DFT results

DFT-PBE gives S at the N position (S_N) (next to 3 Al and 3 In) in Al2InN4Sc (space group R3m) (sublattice concentration 1/16) a lattice parameter a of 3.115 Å, a cell length c of 30.86 Å, a mean dopant-site bond length (CN = 6) of 2.398 Å and a per-atom volume change ΔV/V0 of 4.131 %.
DFT-PBE predicts that Bi at the Sn position (Bi_Sn) in N2SnSr (space group P4/nmm) (sublattice concentration 1/8) has a lattice parameter a of 4.061 Å, a cell length c of 8.469 Å, a mean dopant-site bond length (CN = 5) of 2.282 Å and a per-atom volume change ΔV/V0 of 1.960 %.
DFT-PBEsol predicts that YNi4B (space group P6/mmm) has a lattice parameter a of 4.915 Å, a cell length c of 6.868 Å, a density of 7.731 g/cm^3, a ⟨dNN⟩ of 2.228 Å and an average distance from Ni to its 2 nearest neighbors of 2.127 Å.
DFT-PBEsol predicts that Al4As2PSb (space group Pmm2) has a lattice parameter a of 4.061 Å, a lattice parameter b of 8.142 Å and a cell length c of 5.732 Å.
DFT-r2SCAN predicts that ordered Ta0.5Nb0.5P (space group Pc) has a lattice parameter a of 4.710 Å, a lattice parameter b of 4.710 Å, a cell length c of 6.183 Å, a density of 8.794 g/cm^3, a ⟨dNN⟩ of 2.533 Å and a conventional-cell β of 112.4 °.
DFT-PBEsol predicts that La3InC (space group Pm-3m) has a lattice parameter a of 5.169 Å. As measured, it has a = 5.197 Å.
PBE+D3(BJ) predicts that P at the S position (P_S) in In4SSe2Te (space group P3m1) (sublattice concentration 1/4) has a lattice parameter a of 4.083 Å, a cell length c of 16.69 Å, a mean dopant-site bond length (CN = 3) of 2.544 Å and a per-atom volume change ΔV/V0 of -0.472 %.
DFT-PBEsol gives Zn at the Co position (Zn_Co) in Al2CoNi (space group P4/mmm) (sublattice concentration 1/8) a lattice parameter a of 2.864 Å, a cell length c of 5.693 Å, a mean dopant-site bond length (CN = 8) of 2.527 Å and a per-atom volume change ΔV/V0 of 1.661 %.
DFT-PBEsol predicts that Ta at the Hf position (Ta_Hf) in HfO6Sr2Ti (space group I4/m) (sublattice concentration 1/4) has a lattice parameter a of 5.596 Å, a cell length c of 8.028 Å, a mean dopant-site bond length (CN = 6) of 1.993 Å and a per-atom volume change ΔV/V0 of -0.341 %.
DFT (LDA) predicts that O4TiV (space group Pmn21) has a lattice parameter a of 2.853 Å, a lattice parameter b of 9.094 Å and a cell length c of 4.525 Å.
DFT-PBEsol predicts that InAlO3 (space group P63/mmc) has a lattice parameter a of 3.254 Å, a cell length c of 11.90 Å, a density of 5.777 g/cm^3, a ⟨dNN⟩ of 1.940 Å and a shortest interatomic contact of 1.879 Å.
DFT-PBEsol predicts that full-Heusler MnNi2Sn has a lattice parameter a of 5.963 Å, a density of 9.119 g/cm^3, a ⟨dNN⟩ of 2.582 Å and a shortest interatomic contact of 2.582 Å. When MnNi2Sn (Fm-3m) is measured, a = 6.053 Å (L21, 298 K).